Computed values

3C-SiC(110) surface, 10.8 Å thick hydrogen-passivated film by PBE -> calculated direct band gap 1.950 eV [experimental value: bulk SiC (3C, F-43m): smallest direct gap = 6.0 eV (298 K)]
HfSnS4 (C2/m), sheet, 2 layers by WC -> calculated direct band gap 0.806 eV
scotlandite (PbSO3), (010)-oriented surface, film thickness 10.6 Å by HSE06@PBE -> calculated direct band gap 4.234 eV
TiGeO4(010) surface (Cmmm), film thickness 16.3 Å by HSE03 -> calculated direct band gap 2.340 eV
diamond cubic Si (Fd-3m), (111) surface, 12.5 Å film, hydrogen-capped by PBEsol -> calculated direct band gap 1.657 eV [experimental value: bulk Si (diamond, Fd-3m): smallest direct gap = 3.3 eV (300 K)]
Ba2TiO4 (I4/mmm) by PBEsol -> calculated direct band gap 1.953 eV
AlTaO4(110) surface (I4_1md), film thickness 4.6 Å by vdW-DF-C09 -> calculated direct band gap 3.936 eV
trigonal Te(0001) surface (P3_121), film thickness 11.9 Å by HSE06 (remark: doubtful) -> calculated direct band gap 0.931 eV [experimental value: bulk Te (hexagonal, P3121): band gap = 0.33 eV]
ZrTiO4(100) surface (I-4m2), film thickness 7.8 Å by HSE06 -> calculated direct band gap 4.929 eV [experimental value: bulk ZrTiO4 (alloy, Pbcn): band gap = 3.65 eV (diffuse reflectance at room temperature)]
CdZn4S3Te2 (R3m), (11-20) surface, 8.3 Å film by LDA -> calculated direct band gap 1.548 eV
Hg3SeTe2(11-20) surface (P3m1), film thickness 9.0 Å by HSE06 -> calculated direct band gap 1.224 eV
In4AlP2As3 (I-4m2), (100) surface, 8.4 Å film by PBEsol0 -> calculated direct band gap 2.464 eV
KNa2AuO2 (Pnnm), (001) surface, 7.9 Å film by HSE06@PBE -> calculated direct band gap 2.549 eV
tetragonal LaVO4 (I41/amd) by LDA -> calculated direct band gap 2.978 eV
Sc3In2N5(100) surface (C2/m), film thickness 9.3 Å by PBEsol -> calculated direct band gap 0.149 eV
Hg2Zn3S4Se (R3m) by PBE -> calculated direct band gap 0.762 eV
Ir2SbAsS2(001) surface (P2_1), film thickness 17.7 Å by PBE0@PBE -> calculated direct band gap 1.757 eV
tetragonal ZrOS (P4/nmm) by LDA -> calculated direct band gap 0.693 eV
SnPtS2Se2 (Pm), sheet, 2 layers by HSE06 -> calculated direct band gap 1.787 eV
BaHfN2 (R3m) by optB88-vdW -> calculated direct band gap 2.325 eV [experimental value: BaHfN2 (P4/nmm): smallest direct gap = 2.18 eV (298 K, diffuse reflectance)]
HgZnTe2(11-20) surface (R3m), film thickness 6.8 Å by PBE -> calculated direct band gap 1.029 eV
PbMgSSe(11-20) surface (R3m), film thickness 6.0 Å by optB88-vdW -> calculated direct band gap 0.894 eV
cubic GaSb(110) surface, film thickness 13.2 Å by revPBE -> calculated direct band gap 0.649 eV [experimental value: bulk GaSb (sphalerite, F-43m): band gap = 0.72 eV (at Γ)]
Mg2CdZn2S5 (R3m) by PBE -> calculated direct band gap 1.840 eV
In3Al2GaN6 (Cm) by PBEsol -> calculated direct band gap 0.645 eV
Al4P2AsSb (R3m), (11-20) surface, 4.0 Å film by PBE+D3(BJ) -> calculated direct band gap 1.982 eV
ScAgP2S6 (P-31c), ultrathin sheet, 2-layer by HSE06 -> calculated direct band gap 3.063 eV
GaAl4PSb4 (R3m), (11-20) surface, 8.5 Å film by r2SCAN -> calculated direct band gap 1.377 eV
tetragonal BiOCl (P4/nmm) by HSE06@PBE -> calculated direct band gap 4.108 eV [experimental value: smallest direct gap = 3.5 eV (298 K, optical absorption)]
cubic K2SiF6 by PBEsol -> calculated direct band gap 7.460 eV [experimental value: optical gap = 9.6 eV (powder, 7.3 K, exciton peak in synchrotron VUV luminescence excitation spectrum)]
Sc5AlN6(100) surface (C2/m), film thickness 14.1 Å by PBE -> calculated direct band gap 0.198 eV
2H-WTe2, ultrathin sheet, 3-layer by HSE06@PBE -> calculated direct band gap 1.435 eV